DFT-PBE predicts that GeC5Si2 [#8] has a volume of 9.6 Å³ per atom.
Experiment gives ZnO (P63mc) a work function of 4.65 eV. DFT-PBE gives a (110) slab of rock salt ZnO [#225] (7.7 Å thick layer) a work function of 5.00 eV.
DFT-PBE predicts that the Mn_Ni defect in Ni3CoSi8 [#221] (substitution level 1/6) has a density of states within about 0.4 eV of the Fermi level of 0.248 states/eV per atom.
DFT-PBEsol gives the Cd_In defect in Al2GaInSb4 [#16] (with 16.7% cadmium) a density of states within about 0.4 eV of the Fermi level of 0.375 states/eV per atom.
DFT-PBEsol gives a (11-20) slab of Ni2Co3Ru [#156] (7.6 Å thick layer) a net magnetic moment of 1.09 μB per atom.
rev-vdW-DF2 predicts that a sheet of Sn2SSe3 [Pc] (1 layer) (remark: doubtful) has an electron affinity of 5.40 eV.
DFT-r2SCAN predicts that WZrSi [#189] has a lattice constant a of 7.048 Å, a lattice constant c of 3.507 Å, a density of 10.01 g/cm³, a mean distance to the nearest neighbour of 2.635 Å and a mean distance from Zr to its 11 nearest neighbours of 2.913 Å.
PBE+D3(BJ) gives a 2D sheet of ordered SnS1.5Se0.5 [#12] (2 monolayers) an electron affinity of 5.24 eV.
SCAN gives GaAl2InO6 [#146] (remark: doubtful) a hole mass (harmonic mean over directions) of 1.855 m_e.
When In0.5Al0.5P (alloy, F-43m) is measured, the smallest direct gap is 2.69 eV (film, 5 K). GLLB-SC predicts that CuPt-type In0.5Al0.5P has a theoretical smallest direct gap of 2.640 eV.
PET-OMat-S (machine-learned potential) gives Ni5Pd3Si2Ge6 [Pm] a volume of 14.4 Å³ per atom.
r²SCAN+rVV10 predicts that the Bi_Si defect in ordered Si0.25Ge0.75 [#115] (substitution level 1/8) (remark: doubtful: it includes the strain energy of another functional's geometry) has a substitution energy of 1.52 eV.
SCAN predicts that CrCsAsPTe7 [#1] (remark: doubtful: it includes the strain energy of another functional's geometry) has a formation energy of -0.22 eV per atom.
DFT-PBE gives Hf4N3 [#69] a volume of 13.3 Å³ per atom.
PET-MAD-S 1.6 (machine-learned potential) gives a (110) slab of ordered Hf0.5Ti0.5N [#123] (6.6 Å thick layer) a surface energy of 1.38 J/m².
PBE+D3(BJ) gives the P_S defect (site 3 of 6) in WMoS3Se [#156] (with 16.7% phosphorus) a lattice constant a of 3.188 Å, a lattice constant c of 24.25 Å, a mean distance from the doped site to its 3 nearest neighbours of 2.428 Å and a change in volume per atom of -0.686 %.
DFT (LDA) predicts that a 2D sheet of H2P2ZrO6 [#164] (2 monolayers) has an ionization potential of 6.75 eV.
PET-OMat-S (machine-learned potential) gives NbSiC2 [#156] a volume of 12.4 Å³ per atom.
DFT-PBE gives a (001) slab of Cd2P3I [#15] (3.7 Å thick layer) an electron affinity of 3.56 eV.
DFT (LDA) predicts that Al5Co2 [#194] (remark: doubtful: the average over energy may be far from the value at the Fermi level itself, and can even change the other way) has a density of states within about 0.4 eV of the Fermi level of 0.281 states/eV per atom.
DFT-PBE predicts that a (010) slab of SnSi2Ge3 [#44] (slab thickness 6.1 Å, H-passivated) has a surface energy relative to the bulk and H2 molecules of 0.208 J/m².
RPBE gives a (101) slab of L10 FeNi [#123] (12.1 Å thick layer) a work function of 4.59 eV.
DFT-PBEsol predicts that a (100) slab of ordered Mg0.8Zn0.2O [#12] (12.9 Å thick layer) has a surface energy of 3.09 J/m².
DFT-PBEsol predicts that YLuO3 [#12] has a theoretical band gap of 4.11 eV.
DFT-PBEsol gives the Ag_Cu defect (site 2 of 2) in CuMgO2 [#11] (substitution level 1/8) a substitution energy of 1.01 eV.
PET-OMAD-S (machine-learned potential) gives chalcopyrite InLiTe2 a formation energy of -0.58 eV per atom.
DFT-PBEsol gives W2Mo5 [C2/m] a lattice constant a of 9.410 Å, a lattice constant b of 4.429 Å, a lattice constant c of 5.197 Å, a density of 13.06 g/cm³, a mean distance to the nearest neighbour of 2.711 Å and a β of the conventional cell of 95.70 °.
DFT-r2SCAN predicts that HfZr2N2 [P2/m] has a formation energy of -1.66 eV per atom.
Experiment gives AlP (F-43m) a formation enthalpy of -0.852 eV/atom (298 K). SevenNet-l3i5 (machine-learned potential) gives B3 AlP a formation energy of -0.65 eV per atom.
DFT-PBE predicts that the (11-20) surface of Cs2AgGaCl6 [P-3m1] (7.4 Å film) has a mean distance to the nearest neighbour of 2.603 Å, a distance between the film's outermost nuclei of 6.886 Å and a shortest distance between two atoms of 2.395 Å.
DFT-PBEsol predicts that the (10-10) surface of L11 PtAg [R-3m] (4.9 Å film) has a work function of 5.33 eV.
In the lab, CuSbS2 (Pnma) shows a formation enthalpy of -126.9 kJ/mol, or -0.3288 eV/atom (powder, 298 K, EMF with a Cu+ solid electrolyte). PET-OMAD-S (machine-learned potential) predicts that CuSbS2 [#62] has a formation energy of -0.30 eV per atom.